Calculations on K2CuLaCl6 (Fm-3m) (at 2 GPa) with DFT (PBEsol) yield a lattice constant a of 10.20 Å, a density of 3.092 g/cm³ and a mean distance to the nearest neighbour of 2.675 Å.
Experimentally, Pt2Al3 (Ni2Al3 type, P-3m1) at ambient pressure has a = 4.207, c = 5.173 Å (powder XRD with LaB6 standard). Experimentally, Pt2Al3 (phase not stated) at ambient pressure has a density of 9.862 g/cm³ (phase stable below 1794 K, X-ray). Calculations on Pt2Al3 (P-3m1) (at 4 GPa) with DFT (PBE) yield a lattice constant a of 4.205 Å, a lattice constant c of 5.190 Å, a density of 9.844 g/cm³, a mean distance to the nearest neighbour of 2.508 Å, a shortest distance from Pt to its first shell of neighbours of 2.490 Å and a longest distance from Pt to its first shell of neighbours of 2.980 Å.
With DFT (PBEsol), we obtain for monoclinic HfTi$_3$O$_8$ (hafnium titanium oxide) (C2/m, #12) (+2% (100) biaxial strain) a lattice constant a of 9.047 Å, a lattice constant b of 6.165 Å, a lattice constant c of 4.760 Å, a density of 5.630 g/cm³, a mean distance to the nearest neighbour of 1.979 Å and a shortest distance from Hf to its first shell of neighbours of 2.075 Å.
In the lab, unstrained CsHgBr3 (perovskite, Pm-3m) shows a = 5.78 Å (cubic perovskite cell). With r2SCAN meta-GGA, we obtain for cubic CsHgBr$_3$ (cesium mercury bromide) (Pm$\bar{3}$m, #221) (-1% [111] uniaxial strain) a lattice constant a of 5.604 Å, a density of 5.408 g/cm³, a mean distance to the nearest neighbour of 3.031 Å, a shortest distance from Hg to its first shell of neighbours of 2.802 Å, a longest distance from Hg to its first shell of neighbours of 2.802 Å and a mean transverse strain of 0.358 %.
Calculations on orthorhombic Pb$_2$ZrTiO$_6$ (lead zirconium titanium oxide) (Pmm2, #25) (-0.75% [100] uniaxial strain) with DFT (PBEsol) yield a lattice constant a of 3.978 Å, a lattice constant b of 7.938 Å, a lattice constant c of 4.299 Å, a density of 7.946 g/cm³, a mean distance to the nearest neighbour of 2.031 Å and a shortest distance from Zr to its first shell of neighbours of 1.960 Å.
Calculations on orthorhombic InGaTe$_2$ (indium gallium telluride) (I222, #23) (+2.25% [100] uniaxial strain) with DFT (PBE) yield a lattice constant a of 7.143 Å, a lattice constant b of 8.319 Å, a lattice constant c of 8.417 Å, a density of 5.840 g/cm³, a mean distance to the nearest neighbour of 2.915 Å and a shortest distance from Ga to its first shell of neighbours of 2.695 Å.
Measurements on unstrained AlMnGe (tetragonal, P4/nmm) find a = 3.91, c = 5.943 Å (X-ray diffraction) and a density of 5.65 g/cm³. Calculations on Cu2Sb-type AlMnGe (P4/nmm, #129) (-3% [001] uniaxial strain) with DFT (PBEsol) yield a lattice constant a of 3.880 Å, a lattice constant c of 5.654 Å, a density of 6.029 g/cm³, a mean distance to the nearest neighbour of 2.472 Å, a shortest distance from Al to its first shell of neighbours of 2.470 Å and a longest distance from Al to its first shell of neighbours of 2.746 Å.
Calculations on trigonal MoW$_3$S$_2$Se$_6$ (P3m1, #156) (-1% [1$\bar{1}$00] uniaxial strain) with PBE+D3(BJ) yield a lattice constant a of 3.224 Å, a lattice constant c of 25.25 Å, a density of 8.607 g/cm³, a mean distance to the nearest neighbour of 2.485 Å, a shortest distance from W to its first shell of neighbours of 2.411 Å and a longest distance from W to its first shell of neighbours of 2.538 Å.
In experiments on TlCl (Pm-3m), a = 3.834 Å (CsCl type, 298 K) and the density is 7004 kg/m³ (303 K). Calculations on cubic TlCl (thallium chloride) (Pm$\bar{3}$m, #221) with DFT (PBE) yield a lattice constant a of 3.897 Å, a density of 6.731 g/cm³ and a mean distance to the nearest neighbour of 3.375 Å.
Calculations on a two-dimensional (2D) nanosheet of GeBi$_2$Te$_4$ with DFT (PBE) yield a lattice constant a of 4.336 Å, a mean distance to the nearest neighbour of 3.037 Å, a height between the outermost atoms of 11.33 Å, a shortest distance from Ge to its first shell of neighbours of 2.856 Å and a longest distance from Ge to its first shell of neighbours of 2.856 Å.
With DFT-LDA, we obtain for trigonal Na$_3$LiS$_4$ (sodium lithium sulfide) (P$\bar{3}$m1, #164) (+1.2% (0001) biaxial strain) a lattice constant a of 4.345 Å, a lattice constant c of 9.566 Å, a density of 2.167 g/cm³, a mean distance to the nearest neighbour of 2.474 Å, a shortest distance from Na to its first shell of neighbours of 2.731 Å and a longest distance from Na to its first shell of neighbours of 2.871 Å.
In the lab, TiO2 (P42/mnm) shows a = 4.58 Å (rutile) and a density of 4.23 g/cm³ (rutile, natural mineral). Calculations on rutile TiO$_2$ with DFT (PBEsol) yield a lattice constant a of 4.594 Å, a lattice constant c of 2.943 Å, a density of 4.271 g/cm³ and a mean distance to the nearest neighbour of 1.944 Å.
Measurements on unstrained NaFeAs (tetragonal, P4/nmm) find a = 3.949, c = 7.04 Å (powder, diffraction). With DFT (PBEsol), we obtain for NaFeAs (P4/nmm) (+1.2% biaxial strain in the (001) plane) a lattice constant a of 3.914 Å, a lattice constant c of 6.760 Å, a density of 4.931 g/cm³, a mean distance to the nearest neighbour of 2.539 Å, a shortest distance from Fe to its first shell of neighbours of 2.319 Å and a longest distance from Fe to its first shell of neighbours of 2.319 Å.
With PBE+D3(BJ), we obtain for AgGaSSe (P3m1) a lattice constant a of 3.848 Å, a lattice constant c of 15.11 Å, a density of 4.947 g/cm³ and a mean distance to the nearest neighbour of 2.429 Å.
Calculations on PtSSe (Cm) (P3m1 order) with PBE+D3(BJ) yield a lattice constant a of 6.371 Å, a lattice constant b of 3.679 Å, a lattice constant c of 4.713 Å, a density of 9.204 g/cm³ and a mean distance to the nearest neighbour of 2.452 Å.
With DFT (PBEsol), we obtain for tetragonal La$_2$RuAlO$_6$ (lanthanum ruthenium aluminum oxide) (P4/mmm, #123) (pressurized to 1.5 GPa) a lattice constant a of 3.844 Å, a lattice constant c of 7.675 Å, a density of 7.349 g/cm³, a mean distance to the nearest neighbour of 2.052 Å, a shortest distance from Al to its first shell of neighbours of 1.837 Å and a longest distance from Al to its first shell of neighbours of 1.922 Å.
With DFT (PBEsol), we obtain for monoclinic Ni$_5$Ge$_3$ (nickel germanide) (C2/c, #15) (-1% [001] uniaxial strain) a lattice constant a of 10.70 Å, a lattice constant b of 6.670 Å, a lattice constant c of 6.223 Å, a density of 8.881 g/cm³, a mean distance to the nearest neighbour of 2.361 Å and a shortest distance from Ni to its first shell of neighbours of 2.331 Å.
Calculations on cubic perovskite HfCaO$_3$ (Pm$\bar{3}$m, #221) (pressurized to 2 GPa) with DFT (PBE) yield a lattice constant a of 4.104 Å, a density of 6.402 g/cm³, a mean distance to the nearest neighbour of 2.222 Å, a shortest distance from Ca to its first shell of neighbours of 2.902 Å, a longest distance from Ca to its first shell of neighbours of 2.902 Å and a change in volume of -1.169 %.
With DFT (PBE), we obtain for rhombohedral Ge$_9$Si (R3m, #160) (-1.5% (10$\bar{1}$0) biaxial strain) a lattice constant a of 4.055 Å, a lattice constant c of 48.78 Å, a density of 4.945 g/cm³, a mean distance to the nearest neighbour of 2.447 Å, a shortest distance from Ge to its first shell of neighbours of 2.400 Å and a longest distance from Ge to its first shell of neighbours of 2.477 Å.
With DFT (PBE), we obtain for InGaAl2N4 (Cm) (+0.8% biaxial strain in the (001) plane) a lattice constant a of 12.04 Å, a lattice constant b of 3.278 Å, a lattice constant c of 5.643 Å, a density of 4.974 g/cm³, a mean distance to the nearest neighbour of 1.951 Å and a shortest distance from Al to its first shell of neighbours of 1.890 Å.
Calculations on Nd2Ni7Si4 (Pmn21) with DFT (PBE) yield a lattice constant a of 3.818 Å, a lattice constant b of 9.233 Å and a lattice constant c of 10.66 Å.
With PBE+D3(BJ), we obtain for trigonal Hf$_2$S$_2$TeSe (P3m1, #156) (+2.4% (0001) biaxial strain) a lattice constant a of 3.779 Å, a lattice constant c of 48.21 Å, a density of 6.995 g/cm³, a mean distance to the nearest neighbour of 2.630 Å, a shortest distance from Se to its first shell of neighbours of 2.692 Å and a longest distance from Se to its first shell of neighbours of 2.696 Å.
As measured, Mn3Al9Si (P63/mmc) has a = 7.513, c = 7.745 Å (β (hP26)). Calculations on Mn3Al9Si (P63/mmc) with DFT (PBE) yield a lattice constant a of 7.476 Å and a lattice constant c of 7.648 Å.
In the lab, Ag3Sb (Pmm2) shows a = 3.008, b = 4.828, c = 5.214 Å (on the paper's own axes). In the lab, unstrained Ag3Sb (dyscrasite, Pmm2) shows a density of 9.74 g/cm³. Calculations on orthorhombic Ag$_3$Sb (silver antimonide) (Pmm2, #25) (+2% [001] uniaxial strain) with r2SCAN meta-GGA yield a lattice constant a of 3.243 Å, a lattice constant b of 4.674 Å, a lattice constant c of 5.222 Å, a density of 9.343 g/cm³, a mean distance to the nearest neighbour of 2.920 Å and a shortest distance from Ag to its first shell of neighbours of 2.892 Å.